Computed values

## chalcopyrite magnesium silicon arsenide (space group I-42d), -0.8% (100) biaxial strain
PBEsol results
remark: without LO-TO splitting
highest optical phonon frequency at Γ: 393 cm⁻¹

## Al4 Sr1 Y1 (space group F-43m), -0.5% (110) biaxial strain
r2SCAN+SOC results
volume: 21.5 Å³ per atom

## Al1 Hf2 Si2 (space group Immm)
HSEsol results
volume: 16.4 Å³ per atom

## Ba2 Co2 Zn1 (space group R-3m)
PBEsol results
enthalpy of formation: 0.06 eV per atom

## Al2 Ga1 Lu2 N5 (space group R-3m), -3.6% strain applied along the [1-100] axis
r2SCAN results
static dielectric constant κ: 49.6

## Mn1 Ni1 O2 (space group Cmmm)
LDA results
electronic density of states near the Fermi level (within about 0.2 eV): 0.706 states/eV per atom
electron spin polarization in an energy window around EF: 14.65 %
maximum local spin moment: 3.844 Bohr magnetons

## Hf2 O1 Zr2 (space group P4/mmm)
HSE06 results
electronic density of states near the Fermi level (within about 0.2 eV): 0.532 states/eV per atom

## fergusonite lutetium orthotantalate (space group C2/c), (001) biaxial strain, ε∥ = -2.4%, ε⊥ = 0
r2SCAN results
strain energy per atom: 17.56 meV atom⁻¹
avg. in-plane stress (+ = tension): -10.56 GPa

## ordered BaS0.2Se0.8 (space group Immm), +0.8% strain applied along the [010] axis
r2SCAN results
remark: without LO-TO splitting
highest optical phonon frequency at Γ: 195 cm⁻¹

## Cu3 Ti1 (space group Pmmn), -2% strain applied along the [010] axis
PBEsol results
volume: 12.3 Å³ per atom

## SrGa5 (space group P6/mmm)
PBEsol results
bulk resistivity at room temperature: 24.7 uOhm cm

## K3NaC4N4 (space group Fmm2)
r2SCAN results
crystal density: 1.625 g/cm^3
mean distance to the closest neighbouring atom: 1.705 Å
cell parameter a: 8.332 Å
lattice parameter b: 12.33 Å
c lattice constant: 9.725 Å
average distance from Na to its 8 nearest neighbors: 2.793 Å

## As2 Ba1 Cu4 (space group Cmmm), -1.2% (100) biaxial strain
PET-OMAD-S (machine-learned potential) results
volume: 17.6 Å³ per atom
measured: unstrained As2 Ba1 Cu4 (R-3m): volume = 18.09 Å³/atom (diffraction)

## Ag3 Sb1 (space group Pmmn)
PBEsol results
lowest optical phonon frequency at Γ (imaginary shown as negative): 52.28 cm⁻¹

## O5 Sc2 Sr3 Te1 (space group P4/mmm)
PBEsol results
lowest optical phonon frequency at Γ (imaginary shown as negative): -37.28 cm⁻¹
onset energy of strong light absorption (abs. coeff. 10/μm): 3.523 eV
reflectance at 589 nm: 18.73 %
n at 589 nm: 2.526
optical extinction coefficient at a wavelength of 589 nm: 0.000
n at 193 nm: 2.079

## Al1 Ga1 I6 Sn1 (space group R3), +1% [1-100] uniaxial strain, lateral dimensions fixed
r2SCAN+D3(BJ) results
strain energy per atom: 0.273 meV atom⁻¹
uniaxial tensile stress (negative in compression): 0.209 GPa